crystal	space group	case	method	result	lab value
zirconium nitride	P6$_3$/mmc, #194	-	DFT-PBEsol	phonon-limited resistivity at 300 K along the best direction 7.12 μΩ cm; ratio of the highest to the lowest resistivity by direction 3.69; phonon-limited resistivity at 77 K by Ziman's formula 0.94 μΩ cm; rise of the phonon-limited resistivity with temperature at 300 K 0.455 % per K; Drude lifetime of the electrons at 300 K 13.0 fs; plasma energy in PBEsol 5.20 eV	ZrN (Fm-3m): plasma energy 7.66 eV (film, 295 K, Drude-Lorentz fit to published optical spectra)
H$_3$Li$_2$Pd	C2/m, #12	spin-orbit: if heavy	DFT-r2SCAN	logarithmic mean energy of the phonons that couple in r2SCAN, with any correction for spin-orbit coupling 54.0 meV; product of λ and the phonons' mean square energy in r2SCAN, with any correction for spin-orbit coupling 2057 meV²	-
LiCo4GaO8	P213	-	r2SCAN+U	magnetic moment 0.00 μB/atom	-
Hf2SiN4	Fd-3m	-	DFT-r2SCAN	formation energy -1.42 eV/atom	-
Be$_4$HgTe$_5$	I-4m2, #119	-	DFT-HSE06	calculated least direct gap 2.23 eV	-
Al$_7$GeSc$_3$Zn	P-1, #2	(2-21) face	DFT-r2SCAN	work function 4.28 eV	-
Cs3InSbAs	Ima2	(121) surface	r2SCAN+rVV10	surface energy 0.28 J/m2	-
molybdenum	-	-	linear response in r2SCAN	electron-phonon coupling λ 0.43	electron–phonon coupling constant 0.41 (bcc, by McMillan's formula, Coulomb pseudopotential taken as 0.13)